{"formula": "GeN₆SiTi₃", "sg": "P2₁/m, monoclinic", "xc": "r²SCAN", "volume per atom [A^3/atom]": 10.4}
{"formula": "2H-zinc sulfide", "xc": "DD-r2SCANH with spin-orbit coupling", "offset of the lowest direct gap above the band gap computed with DD-r²SCANH [eV]": 0.00}
{"formula": "C₂UZr", "sg": "Fd3̄m, cubic", "xc": "r²SCAN", "formation energy from the elements [eV atom⁻¹]": -0.64}
{"formula": "AlF₁₅Mg₂OZn₅", "sg": "Pmm2, orthorhombic", "xc": "r²SCAN", "density [g cm⁻³]": 4.39, "energy relative to the most stable decomposition products [meV/atom]": 66, "atomization energy per atom [eV atom⁻¹]": 4.24}
{"formula": "FeNiSb", "sg": "P6̄2m, hexagonal", "xc": "GGA-PBEsol", "formation energy from the elements [eV atom⁻¹]": 0.00}
{"formula": "CdN₆Sn₃Zn₂", "sg": "I4̄2d, tetragonal", "xc": "r2SCAN+rVV10", "density [g cm⁻³]": 6.73, "atomization energy per atom [eV atom⁻¹]": 3.71}
{"formula": "Na4TeO5", "sg": "P-1", "xc": "r²SCAN", "bulk modulus B [GPa]": 66}
{"formula": "(201) CuPt surface", "sg": "P4/mmm, tetragonal", "xc": "r²SCAN", "surface energy σ [J/m2]": 1.86}
{"formula": "SV₃", "sg": "P4₂/nbc, tetragonal", "xc": "r²SCAN", "modulus of elasticity in shear [GPa]": 101, "Young's modulus [GPa]": 263}
{"formula": "HfSb5Se12", "sg": "P-1", "xc": "r2SCAN+rVV10", "density [g cm⁻³]": 5.63, "energy relative to the most stable decomposition products [meV/atom]": 84, "atomization energy per atom [eV atom⁻¹]": 3.33}
{"formula": "Ba4As2Te", "sg": "I-42d", "xc": "r²SCAN", "density [g cm⁻³]": 5.23, "energy relative to the most stable decomposition products [meV/atom]": -33, "atomization energy per atom [eV atom⁻¹]": 3.90}
{"formula": "Ca₈Sn", "sg": "I4/mmm, tetragonal", "xc": "r²SCAN", "bulk modulus B [GPa]": 22}
{"formula": "Li2MgGeSe4", "sg": "I-42m", "xc": "r²SCAN", "formation energy from the elements [eV atom⁻¹]": -1.05}
{"formula": "Co3V2O8", "sg": "R-3m", "experiment": "Co3V2O8 (Cmce): volume = 11.07 Å³/atom (diffraction)", "xc": "r2SCAN+U", "volume per atom [A^3/atom]": 11.0}
{"formula": "Ca₃La₃O₁₂Os₂", "sg": "P1, triclinic", "xc": "r²SCAN", "volume per atom [A^3/atom]": 13.6}
{"formula": "BiKNa₂O₄", "sg": "C2/m, monoclinic", "xc": "r2SCAN+rVV10", "net spin moment [Bohr magnetons per atom]": 0.00}
{"formula": "Bi3GaO6", "sg": "Cmc21", "xc": "r2SCAN+rVV10", "volume per atom [A^3/atom]": 15.0}
{"formula": "B₃CoTaW₂", "sg": "Cmcm, orthorhombic", "xc": "r2SCAN, with the LDA for the positron", "perfect-crystal positron annihilation lifetime [ps]": 91}
{"formula": "(0001) Ca₂F₂MgSe₂ surface", "sg": "R3̄m, rhombohedral", "xc": "r²SCAN", "surface energy σ [J/m2]": 0.55}
{"formula": "B₄Re₂Ti", "sg": "Immm, orthorhombic", "case": "face: (0 0 1), rich: B", "xc": "r²SCAN", "surface energy of the most stable (001) termination in the B-rich limit [J/m2]": 2.77, "Φ of the (001) surface (lowest-energy termination, B-rich limit) [eV]": 4.67}
{"formula": "AlMnZr", "sg": "Imma, orthorhombic", "case": "compare: structure", "xc": "LDA against the same structure relaxed again", "LDA energy above the lower-energy polymorph in the trial report [meV/atom]": 19}
{"formula": "PtY₃", "sg": "Pnma, orthorhombic", "xc": "r²SCAN", "density [g cm⁻³]": 6.84, "energy relative to the most stable decomposition products [meV/atom]": -7, "atomization energy per atom [eV atom⁻¹]": 5.27, "density of states at the Fermi energy [per eV per atom]": 0.97}
{"formula": "InMg₂O₆Sb", "sg": "R3, rhombohedral", "experiment": "InMg2O6Sb (rhombohedral Mg3TeO6 type, R-3): density = 5.43 g/cm³ (X-ray density)", "xc": "r²SCAN", "density [g cm⁻³]": 5.65, "energy relative to the most stable decomposition products [meV/atom]": -3, "atomization energy per atom [eV atom⁻¹]": 4.79}
{"formula": "(111) ClCu₆O₈Ta surface", "sg": "Fm3̄m, cubic", "xc": "r2SCAN+U+rVV10", "remark": "may be polar", "surface energy σ [J/m2]": 1.04}